First-principles data

Task: estimate the PET-OMat-S+D3(BJ) (machine-learned potential) result for ceria (CeO₂) in Fm3̄m (biaxial ε_∥ = -0.5%, (001) plane).
Answer: strain-induced change in total energy 0.830 meV/atom and average in-plane normal stress (+ tensile, − compressive) -1.975 GPa

Q: What does BLYP+D3 give for Zn₃Cd₂Mg₂O₇ in R3m (biaxial ε_∥ = +1.2%, (0001) plane)?
A: The theoretical E_g (direct) is 0.285 eV.

Q: What does DFT (LDA) give for HfZrTi2O8 in Pmm2?
A: The theoretical E_g (direct) is 2.220 eV.

Q: What does DFT (LDA) give for InGa₂B₃Sb₆ in P3m1?
A: The N(E) within ~0.4 eV of E_F is 0.427 states/eV per atom.

Q: What does PBE+U give for MnTi₂Li₂O₇ in P2₁/m?
A: The a is 7.490 angstrom, the b-axis lattice constant is 3.775 angstrom, the unit-cell parameter c is 9.321 angstrom and the conventional unit cell angle β is 96.40 °.

Q: What does DFT-PBE give for ordered W₀.₇₅Mo₀.₂₅O₃ in P4 (biaxial ε_∥ = -1.5%, (001) plane) (remark: without LO-TO splitting)?
A: The maximum zone-center phonon frequency (no LO-TO splitting) is 1033 cm^-1.

Task: estimate the r2SCAN+rVV10 result for ordered Hf₀.₅Ti₀.₅N in P4/mmm.
Answer: V/N 10.6 Å3/atom

Q: What does DFT (r2SCAN) give for Ta₆CN₂ in P3̄1c?
A: The V/N is 13.5 Å3/atom.

Q: What does DFT (r2SCAN) give for CaCl2 in Fm-3m?
A: The V/N is 25.1 Å3/atom.
Experimentally, CaCl2 (Pnnm) has a volume of 28.09 Å³/atom (diffraction).

Q: What does DFT-PBE give for ordered MgGe₀.₅Si₀.₅O₃ in R3?
A: The calculated density is 4.266 g/cm3, the mean nearest-neighbour (NN) spacing is 1.867 angstrom, the a is 4.901 angstrom, the unit-cell parameter c is 13.77 angstrom and the average of the 3 shortest interatomic distances from the Mg site is 2.026 angstrom.

Q: What does DFT-PBEsol give for Cs₂TeCl₃Br₃ in R3m?
A: The min. optical phonon freq. at Γ (imag. as negative) is 29.43 cm^-1.

Q: What does SevenNet-0 (machine-learned potential) give for ordered In₀.₂₅Ga₀.₂₅Al₀.₅N in Pm (biaxial ε_∥ = +1.5%, (010) plane)?
A: The strain-induced change in total energy is 5.673 meV/atom and the average in-plane normal stress (+ tensile, − compressive) is 4.928 GPa.

Q: What does DFT (r2SCAN) give for C15 Laves phase V₂Ta (under uniaxial strain of +2% in the [001] direction, other dimensions fixed)?
A: The mean nearest-neighbour (NN) spacing is 2.657 angstrom, the shortest Ta nearest-neighbour distance is 2.949 angstrom and the longest Ta bond length in the first coordination shell is 3.095 angstrom.

Q: What does DFT-PBEsol give for TiZr2Ta5Si4 in Cmm2 (-3% uniaxial strain along [010])?
A: The V/N is 16.1 Å3/atom.

Task: estimate the vdW-DF-cx result for SnPbLi₂ in P4/mmm (under uniaxial strain of -1.5% in the [110] direction) (remark: doubtful: the k-mesh, or the interpolation on it, may be too coarse).
Answer: N(E) within ~0.2 eV of E_F 0.387 states/eV per atom and ⟨v_F⟩ 9.866 10⁵ m/s

Task: estimate the DFT-PBE result for NbVAg₂O₆ in R3 (using the Ag₂TaNbO₆ cell parameters) (remark: doubtful).
Answer: hole conductivity effective mass (directional harmonic mean) 2.656 mₑ

Q: What does PET-MAD-S 1.6 (machine-learned potential) give for AlIn₂P₂As in P3m1?
A: The V/N is 24.8 Å3/atom.

Task: estimate the PET-OMat-S (machine-learned potential) result for MgZnO2 in Pmn21 (+0.8% biaxial strain in the (001) plane).
Answer: strain-induced change in total energy 1.025 meV/atom and average in-plane normal stress (+ tensile, − compressive) 1.628 GPa

Task: estimate the PET-OMat-S (machine-learned potential) result for GaIn₂AsSb₂ in Pmn2₁ (under uniaxial strain of +2.4% in the [100] direction).
Answer: strain-induced change in total energy 3.349 meV/atom and applied uniaxial stress (σ > 0 for tension) 1.394 GPa

Q: What does DFT (r2SCAN) give for hexagonal chromium disilicide (under uniaxial strain of +2.4% in the [0001] direction)?
A: The theoretical E_g (direct) is 0.850 eV.
Measurements on unstrained CrSi2 (P6222) find a smallest direct gap of 0.67 eV (optical absorption).

Q: What does DFT-PBEsol give for a freestanding sheet of ZrTiNTe₂ (biaxial strain ε_∥ = +0.75%)?
A: The N(E) within ~0.2 eV of E_F is 0.377 states/eV per atom, the strain-induced change in total energy is 1.507 meV/atom and the avg. in-plane σ_2D (tension > 0) is 1.721 N/m.

Task: estimate the DFT-PBEsol result for SiC3 in Imm2 (+2% uniaxial strain along [100]).
Answer: longest Si bond length in the first coordination shell 1.920 angstrom and ⟨ε_⊥⟩ -0.176 %

Task: estimate the DFT-PBEsol result for Hg2Sn2S3Te in Pmmm.
Answer: N(E) within ~0.2 eV of E_F 0.313 states/eV per atom

Task: estimate the PBE0@PBE result for a sheet of AuCl.
Answer: ionization potential (IP) 6.79 eV

Q: What does DFT (LDA) give for SbInSeTe₂ in R3m?
A: The formation energy from the elements is -0.26 eV per atom.

Task: estimate the hybrid DFT (HSE06) result for lead bromide in Cmce (biaxial ε_∥ = -1%, (001) plane).
Answer: theoretical E_g (direct) 3.453 eV
Experimentally, unstrained PbBr2 (Pnma) has a band gap of 4.23 eV (from exciton spectrum).

Task: estimate the DFT-PBE result for ScMn4Ni5Sn5 in R3m.
Answer: maximum atom-resolved spin moment 3.460 Bohr magnetons

Task: estimate the DFT (r2SCAN) result for 1T-chromium diselenide.
Answer: N(E) within ~0.2 eV of E_F 0.474 states/eV per atom, ⟨v_F⟩ 4.809 10⁵ m/s, spin polarization around the Fermi energy 53.69 % and maximum atom-resolved spin moment 2.840 Bohr magnetons

Q: What does rev-vdW-DF2 give for ordered In₀.₅Al₀.₅N in R3m?
A: The hole conductivity effective mass (directional harmonic mean) is 0.289 mₑ.

Q: What does SevenNet-l3i5 (machine-learned potential) give for Ta2Cu in P4/mmm (remark: doubtful: it relaxed to a cell whose proportions differ from the given one's by over 8%)?
A: The formation energy from the elements is 0.60 eV per atom.

Task: estimate the MACE-MPA-0 (machine-learned potential) result for GeSb in P63/mmc.
Answer: V/N 25.2 Å3/atom

Task: estimate the DFT-PBE result for AuLi₃O in Pm3̄m.
Answer: V/N 12.5 Å3/atom